PBEsol gives AlGaF6 (aluminum gallium fluoride) (R-3, no. 148) a mean long-wavelength refractive index of 1.465 and a linear birefringence (e-ray index minus o-ray index) of 0.005.
PBE gives HfNiGe (F-43m) a lowest ω_opt(Γ) (< 0 if imaginary) of 189.9 cm⁻¹.
LAK gives the Ti-Ag compound TiAg3 (P4/mmm, no. 123) a density of states within about 0.2 eV of the Fermi energy of 0.753 states/eV per atom and a mean Fermi speed of 4.081 10⁵ m/s.
optB88-vdW gives NaAlGe (P4/nmm) a density of states within about 0.2 eV of the Fermi energy of 0.136 states/eV per atom.
r2SCAN predicts that fluorite-type lanthanum dihydride (Fm-3m, no. 225) has a density of states within about 0.2 eV of the Fermi energy of 0.304 states/eV per atom, a mean Fermi speed of 5.336 10⁵ m/s, a direction-averaged Drude plasma frequency of 3.962 eV and a mean ρ0 × λ over crystal directions of 17.43 10⁻¹⁶ Ω m². Measurements on LaH2 (Fm-3m) find a plasma energy of 3.88 eV (film, ellipsometry).
r2SCAN gives Bi2O2S (P-3m1) a calculated VBM–CBM gap of 1.90 eV.
PBEsol gives C15 HfZn2 (Fd-3m) (+0.8% biaxial strain in the (001) plane) a ρλ figure of merit for c-axis transport of 10.94 10⁻¹⁶ Ω m², a strain energy Es of 1.404 meV/atom and an average in-plane normal stress (+ tensile, − compressive) of 1.747 GPa.
PBEsol predicts that Al2 B1 Ga1 N4 (I-42m, no. 121) has an average electron effective mass of 0.38 mₑ.
PBEsol predicts that C1 Hf1 Si1 Zr1 (P4/mmm, no. 123) has a K0 of 161 GPa.
PBE gives BeCdZnTe3 (beryllium cadmium zinc telluride) (P3m1, no. 156) an E_f of -0.37 eV atom⁻¹.
r2SCAN gives Ti2AlC MAX phase (P63/mmc) an electron-phonon resistivity at 300 K of 11.1 μΩ cm. As measured, Ti2AlC (P63/mmc) has a resistivity of 36 μΩ cm (211 MAX phase, 300 K).
PET-OMAD-S (machine-learned potential) predicts that HfNb3C4 (hafnium niobium carbide) (Pm-3m, no. 221) has an isotropic aggregate VS of 4.049 km s⁻¹ and a Debye temperature ΘD from the average sound velocity of 597.1 K.
PBEsol predicts that As2 O6 Sr1 (P-31m, no. 162) has a G_Hill of 61.87 GPa, a Young's modulus (Voigt–Reuss–Hill average) of 158.5 GPa, an elastic modulus C11 of 277.6 GPa, an elastic modulus C12 of 109.4 GPa, an elastic modulus C13 of 57.65 GPa and an elastic modulus C33 of 149.8 GPa.
LDA predicts that the W-Al compound W2Al3 (I4/mmm, no. 139) (at the lattice parameters of Ru2Al3) has a density of states within about 0.2 eV of the Fermi energy of 0.724 states/eV per atom.
PBE predicts that Hf2ZrB6 (hafnium zirconium boride) (R-3m, no. 166) has a density of states within about 0.4 eV of the Fermi energy of 0.092 states/eV per atom and an energy of mixing ΔE_mix (reference states: HfB2 and ZrB2, both in space group P6/mmm) of -0.025 meV/atom.
PBE predicts that Cd2 Se1 Te2 Zn1 (I-4m2, no. 119) has a directionally averaged hole effective mass (harmonic mean) of 0.144 mₑ.
r2SCAN gives NaN3 (R-3m) (at 7.5 GPa) a lattice constant a of 3.287 Å, a unit-cell edge length c of 15.21 Å, a calculated density of 2.277 g/cm^3, a mean distance to the closest neighbouring atom of 1.464 Å, a min. N–1NN distance of 1.173 Å and a maximum distance from N to its first-shell neighbors of 1.173 Å. Measurements on NaN3 (F5_1, trigonal, R-3m) at ambient pressure find a density of 1.846 g/cm³. Measurements on NaN3 (R-3m) at ambient pressure find a = 3.646, c = 15.223 Å (diffraction).
PBEsol predicts that Li2CuPb (F-43m) has a K0 of 51 GPa.
RPBE predicts that beta′-CuZn has a density of states within about 0.2 eV of the Fermi energy of 0.259 states/eV per atom, a mean Fermi speed of 13.34 10⁵ m/s, a direction-averaged Drude plasma frequency of 9.475 eV and a mean ρ0 × λ over crystal directions of 7.380 10⁻¹⁶ Ω m².
PBEsol gives nickel monoaluminide (NiAl) (R-3m, no. 166) a ρλ figure of merit for basal-plane transport of 11.22 10⁻¹⁶ Ω m² and a ρλ figure of merit for c-axis transport of 6.671 10⁻¹⁶ Ω m².
PBEsol predicts that the Ti-Mo-Pt compound TiMo5Pt2 (P-4m2, no. 115) has a density of states within about 0.2 eV of the Fermi energy of 1.086 states/eV per atom, a G_Hill of 98.07 GPa, a Young's modulus (Voigt–Reuss–Hill average) of 262.1 GPa, an elastic modulus C11 of 492.6 GPa, an elastic modulus C12 of 165.9 GPa and an elastic modulus C13 of 158.6 GPa.
PBE predicts that the Ta-Mo compound Ta2Mo3 (R-3m, no. 166) (remark: doubtful: it includes the strain energy of another functional's geometry) has an E_f of -0.17 eV atom⁻¹.
PBE0@PBE gives ZrPtGe (zirconium platinum germanide) (F-43m, no. 216) (ε_biax = +2% in the (111) plane) a calculated min. direct gap of 2.908 eV.
PBEsol predicts that Pb2SnSe3 (lead tin selenide) (I4/mmm, no. 139) has a K0 of 54 GPa.